As measured, MnCoGe (hexagonal Ni2In-type, P63/mmc) has an ordered moment of 2.4 μB (for Mn, NMR). hexagonal MnCoGe in P63/mmc (-1.5% uniaxial strain along [11-20]) was studied in r2SCAN, where its DOS within ~0.2 eV of E$_F$ equals 0.403 states/eV per atom, its spin polarization around the Fermi energy equals -2.88 %, its largest local spin magnetic moment μ$_{spin}$ equals 3.649 μ_B, its strain energy E$_s$ equals 1.955 meV per atom and its stress along the uniaxial loading direction (positive for tension) equals -3.216 GPa.
Within LDA, Ni2AuSn2 in P3m1 (at 12 GPa) is found to have a DOS within ~0.2 eV of E$_F$ of 0.357 states/eV per atom.
Within LDA, Ba2IrO4 in I4/mmm is found to have a DOS within ~0.2 eV of E$_F$ of 0.497 states/eV per atom.
Within HSE12s, ordered Ba$_{0.5}$Sr$_{0.5}$Au$_2$ in Immm is found to have a DOS within ~0.2 eV of E$_F$ of 0.277 states/eV per atom.
Cu$_2$HgPbSSe$_3$ in Cm was studied in r2SCAN, where its DOS within ~0.2 eV of E$_F$ equals 0.254 states/eV per atom.
Within PBEsol, Al$_2$C$_3$ in C2/m (remark: doubtful: it relaxed to a cell whose proportions differ from the given one's by over 8%) is found to have a DOS within ~0.2 eV of E$_F$ of 0.216 states/eV per atom, a G$_{VRH}$ of 110.4 GPa, a Hill Young's modulus E$_H$ of 271.7 GPa, a ν (Hill average) of 0.231, an aggregate compressional wave velocity V$_P$ of 9.827 km s⁻¹ and a transverse elastic wave velocity in the polycrystal of 5.813 km s⁻¹.
Within AM05, Pd$_7$In in I4/mmm is found to have a DOS within ~0.2 eV of E$_F$ of 1.266 states/eV per atom.
KSi in P3m1 was studied in rev-vdW-DF2, where its DOS within ~0.2 eV of E$_F$ equals 0.368 states/eV per atom and its mean magnitude of the group velocity on the Fermi surface equals 3.532 10⁵ m/s.
Sc2Y in P6/mmm was studied in HISS, where its DOS within ~0.2 eV of E$_F$ equals 1.240 states/eV per atom and its mean magnitude of the group velocity on the Fermi surface equals 2.801 10⁵ m/s.
Re$_5$Ga in Cmmm (ε$_{biax}$ = -3% in the (100) plane) was studied in r2SCAN, where its DOS within ~0.2 eV of E$_F$ equals 0.849 states/eV per atom, its strain energy E$_s$ equals 37.77 meV per atom and its direction-averaged in-plane stress σ$_{ip}$ (positive for tension) equals -14.42 GPa.
Y$_3$PdZn$_2$ in P$\bar{3}$m1 was studied in r2SCAN, where its DOS within ~0.2 eV of E$_F$ equals 0.513 states/eV per atom, its ħω_p (directional average) equals 4.018 eV, its Drude plasma frequency for light polarized in the basal plane equals 4.112 eV, its Drude plasma energy ħω_p along the c axis equals 3.825 eV, its direction-averaged ρλ equals 16.37 10⁻¹⁶ Ω m² and its basal-plane ρλ equals 15.76 10⁻¹⁶ Ω m².
When unstrained FeGe (P6/mmm) is measured, the ordered moment is 1.6 μB (single crystal, for Fe, 4.2 K, single-crystal neutron diffraction). Within PBEsol+SOC, kagome FeGe (uniaxially strained by -3.6% along [1$\bar{1}$00]) is found to have a DOS within ~0.2 eV of E$_F$ of 0.812 states/eV per atom, a largest local spin magnetic moment μ$_{spin}$ of 1.633 μ_B and a maximum absolute local orbital moment of 0.048 μ_B.
Within AM05, IrPdO$_4$ in Cmmm is found to have a DOS within ~0.2 eV of E$_F$ of 0.816 states/eV per atom and a largest local spin magnetic moment μ$_{spin}$ of 0.000 μ_B.
ErPtBi in F-43m (+2% biaxial strain in the (001) plane, other dimensions held) was studied in PBEsol (remark: doubtful), where its DOS within ~0.2 eV of E$_F$ equals 2.813 states/eV per atom and its strain energy E$_s$ equals 12.28 meV per atom.
GaAlNAs in Pmn2$_1$ was studied in PBEsol, where its DOS within ~0.2 eV of E$_F$ equals 0.104 states/eV per atom.
Within MVS, ZrInSe in P4/nmm is found to have a DOS within ~0.2 eV of E$_F$ of 0.412 states/eV per atom.
NbMnRuIr in F-43m (+1% biaxial strain in the (111) plane) was studied in vdW-DF-cx, where its DOS within ~0.2 eV of E$_F$ equals 0.354 states/eV per atom, its mean magnitude of the group velocity on the Fermi surface equals 4.077 10⁵ m/s, its spin polarization around the Fermi energy equals 21.69 % and its largest local spin magnetic moment μ$_{spin}$ equals 3.824 μ_B.
TiIr4Al5 in P4/mmm was studied in optB88-vdW, where its DOS within ~0.2 eV of E$_F$ equals 0.289 states/eV per atom.
AuIn2 in C2/c was studied in PBEsol, where its DOS within ~0.2 eV of E$_F$ equals 0.367 states/eV per atom, its ħω_p (directional average) equals 7.090 eV and its direction-averaged ρλ equals 10.87 10⁻¹⁶ Ω m².
Rh$_2$Ni$_3$ in Immm (-1.5% biaxial strain in (100), no Poisson relaxation) was studied in r²SCAN+rVV10, where its DOS within ~0.2 eV of E$_F$ equals 0.964 states/eV per atom, its spin polarization around the Fermi energy equals -61.87 % and its largest local spin magnetic moment μ$_{spin}$ equals 0.941 μ_B.
Within MS2, FeSi in Pm$\bar{3}$m (P = 9 GPa) is found to have a DOS within ~0.2 eV of E$_F$ of 0.068 states/eV per atom.
Within rVV10, PtNiTe$_4$ in P2/m is found to have a DOS within ~0.2 eV of E$_F$ of 0.532 states/eV per atom, a G$_{VRH}$ of 26.57 GPa, a Hill Young's modulus E$_H$ of 68.34 GPa and a ν (Hill average) of 0.286.
Within PBEsol, α′-Ag3In in Pm-3m (+3.6% shear strain between [110] and [001]) is found to have a DOS within ~0.2 eV of E$_F$ of 0.295 states/eV per atom, a mean magnitude of the group velocity on the Fermi surface of 12.15 10⁵ m/s and a shear stress component of 1.079 GPa.
Sc$_2$GeN in P6$_3$/mmc was studied in HSE06, where its DOS within ~0.2 eV of E$_F$ equals 0.215 states/eV per atom, its G$_{VRH}$ equals 91.88 GPa, its Hill Young's modulus E$_H$ equals 224.1 GPa, its elastic constant C$_{11}$ equals 246.8 GPa, its elastic constant C$_{12}$ equals 70.89 GPa and its elastic constant C$_{13}$ equals 73.85 GPa.